{"formula": "(100)-oriented MgHg₂Se₃ surface", "sg": "Imm2", "case": "4.3 Å film", "xc": "PBEsol", "ionization potential [eV]": 5.65}
{"formula": "(010)-oriented ordered Ga₀.₆Al₀.₄P₀.₈Sb₀.₂ surface", "sg": "Imm2", "case": "4.0 Å film", "xc": "HSE06", "ionization potential [eV]": 5.11}
{"formula": "(112̄0)-oriented LaCoPoO₆ surface", "sg": "P312", "case": "10.4 Å film", "xc": "vdW-DF2", "ionization potential [eV]": 5.91}
{"formula": "(110)-oriented FrAt surface", "sg": "Pm3̄m", "case": "16.5 Å film", "xc": "LAK", "ionization potential [eV]": 4.87}
{"formula": "SnGe", "sg": "P63/mmc", "case": "(10-10) surface, 11.2 Å film, hydrogen-capped", "xc": "r2SCAN+SOC", "ionization potential [eV]": 4.47}
{"formula": "ordered W₀.₅Mo₀.₅S₁.₅Se₀.₅", "sg": "C2/m", "case": "two-dimensional structure, 1 layer", "xc": "HSEsol", "remark": "doubtful", "ionization potential [eV]": 5.91}
{"formula": "(001)-oriented ZrS₂ surface", "sg": "Fd3̄m", "case": "12.9 Å film", "experiment": "ZrS2 (P-3m1): ionisation energy 6.9 eV (single crystal, (001) face, photoemission threshold)", "xc": "MS-B86bl", "ionization potential [eV]": 5.84}
{"formula": "InAlS₃", "case": "P on the S site (P_{S}) (site 1 of 3) in a sheet, 1 in 24", "xc": "r2SCAN", "remark": "doubtful", "ionization potential [eV]": 6.71}